First-principles data

With r2SCAN+rVV10, we obtain for trigonal ZrMo<sub>3</sub>Se<sub>2</sub>Te<sub>6</sub> (P3m1) a volume of 25.6 Å³/atom.
Calculations on TiNbAu (P-3m1) with DFT-LDA yield a density of states within about 0.2 eV of the Fermi level of 0.730 states/eV per atom.
With DFT (r2SCAN), we obtain for tetragonal LaAgSi (I4<sub>1</sub>md) (+2.4% biaxial strain in the (001) plane, other dimensions held) a lowest optical phonon at the zone centre (negative if imaginary) of 60.96 cm⁻¹.
With PET-OMAD-S (machine-learned potential), we obtain for cubic Zr<sub>4</sub>PN<sub>3</sub> (Pm-3m) a bulk modulus of 204 GPa.
With r2SCAN+D3(BJ), we obtain for monoclinic TaWSe<sub>3</sub>S (Pm) (-1.5% biaxial strain in the (001) plane) a lattice constant a of 5.716 Å, a lattice constant b of 3.298 Å, a lattice constant c of 6.641 Å, a density of 8.761 g/cm³, a mean distance to the nearest neighbour of 2.480 Å and a shortest distance from Ta to its first shell of neighbours of 2.426 Å.
With DFT (PBEsol), we obtain for BiAlO3 (Cm) a volume of 11.8 Å³/atom.
Calculations on cubic PbF<sub>3</sub> (Fm-3m) with DD-RSH-CAM yield a theoretical smallest direct gap of 5.982 eV.
With EV93, we obtain for rhombohedral Na<sub>2</sub>PbGeCl<sub>6</sub> (R3) a hole mass (harmonic mean over directions) of 1.390 m_e.
With DFT (r2SCAN), we obtain for tetragonal GaBP<sub>2</sub> (P-4m2) (+0.5% uniaxial strain along [001]) a mean transverse strain of -0.123 %.
With DFT-LDA, we obtain for GaN a theoretical band gap of 2.12 eV. When it is measured, the band gap is 3.4 eV (hexagonal).
Calculations on monoclinic CdHg<sub>2</sub>ZnTeS<sub>3</sub> (Cm) with DFT-LDA (remark: doubtful: it includes the strain energy of another functional's geometry) yield an energy of mixing from CdHg2ZnTe4 and CdHg2ZnS4 in the Cm structure of 54.95 meV/atom.
With MACE-MPA-0 (machine-learned potential), we obtain for WMnAl (I4mm) a bulk modulus of 189 GPa.
Calculations on tetragonal CaCu<sub>2</sub>Zn<sub>2</sub>B (P4/mmm) (on the lattice of CaRu2Zn2B) with TPSS yield a density of states within about 0.2 eV of the Fermi level of 0.273 states/eV per atom.
Calculations on rhombohedral GeIn<sub>2</sub>Te<sub>4</sub> (R-3m) with optB88-vdW (remark: doubtful: it includes the strain energy of another functional's geometry) yield a formation energy of -0.20 eV/atom.
Calculations on rhombohedral In<sub>3</sub>GaTe<sub>4</sub> (R3m) with rVV10 (remark: without LO-TO splitting) yield a highest zone-center phonon of 223 cm-1.
With DFT-LDA, we obtain for rhombohedral MgCd<sub>3</sub>S<sub>2</sub>Se<sub>2</sub> (R3m) (+2% biaxial strain in the (0001) plane) a theoretical band gap of 0.00 eV.
Calculations on Nb4WCr (P4/mmm) with hybrid DFT (HSE06) (remark: without LO-TO splitting) yield a highest zone-center phonon of 275 cm-1.
Calculations on B2 PdCu (at 12 GPa) with DFT-LDA yield a volume of 12.0 Å³/atom. Experimentally, PdCu (Pm-3m) at ambient pressure has a volume of 13.34 Å³/atom (diffraction).
Calculations on tetragonal Ba<sub>3</sub>SiSe<sub>5</sub> (I4/mcm) with DFT (r2SCAN) (remark: without LO-TO splitting) yield a highest zone-center phonon of 440 cm-1.
Calculations on orthorhombic ScAl<sub>3</sub>AsS<sub>3</sub> (Immm) with DFT (r2SCAN) yield a formation energy of -0.84 eV/atom.
Calculations on SrPdRuGe2 (I-4m2) with AM05 yield a formation energy of -0.60 eV/atom.
Calculations on orthorhombic Y<sub>3</sub>GaO<sub>6</sub> (Cmc2<sub>1</sub>) (at 8 GPa) with DD-r2SCANH+SOC yield a theoretical smallest direct gap of 6.982 eV. As measured, Y3GaO6 (Cmc21) at ambient pressure has a band gap of 5.49 eV (powder, UV-visible absorption).
Calculations on tetragonal Ca<sub>3</sub>AlN<sub>3</sub> (P4/mmm) with WC yield a density of states within about 0.2 eV of the Fermi level of 0.394 states/eV per atom.
With PET-OMat-S (machine-learned potential), we obtain for orthorhombic Al<sub>4</sub>AsSb<sub>3</sub> (Pmm2) a bulk modulus of 52 GPa.
With vdW-DF2, we obtain for cubic ZrSnNi<sub>4</sub> (F-43m) (at 2.5 GPa) a density of states within about 0.2 eV of the Fermi level of 1.153 states/eV per atom.
With vdW-DF-cx, we obtain for Ta2CrMn3 (R-3m) a volume of 13.0 Å³/atom.
With DFT (r2SCAN), we obtain for SnGe5C2 (R3m) (+1.5% biaxial strain in the (0001) plane, other dimensions held) a lowest optical phonon at the zone centre (negative if imaginary) of 52.50 cm⁻¹.
With DFT (PBEsol), we obtain for YNbSe4 (C2/c) (+1% biaxial strain in the (010) plane) a volume of 24.1 Å³/atom.
With r2SCAN+rVV10, we obtain for trigonal Sn<sub>3</sub>Ge<sub>2</sub>Se<sub>10</sub> (P-3m1) (remark: doubtful: it relaxed to a cell whose proportions differ from the given one's by over 8%) an elastic constant C33 of 28.65 GPa, an elastic constant C44 of 8.70 GPa and a Poisson's ratio (Hill average) of 0.261.
With DSH, we obtain for TlAlS2 (I-4m2) a theoretical band gap of 2.50 eV.
Calculations on tetragonal Ti<sub>5</sub>Ru<sub>4</sub>Al (P4/mmm) with SCAN+rVV10 (remark: doubtful: it includes the strain energy of another functional's geometry) yield a formation energy of -0.80 eV/atom.
Calculations on orthorhombic Sc<sub>2</sub>HfTe<sub>4</sub> (Cmmm) (+2% biaxial strain in the (001) plane) with WC yield a density of states within about 0.2 eV of the Fermi level of 0.642 states/eV per atom.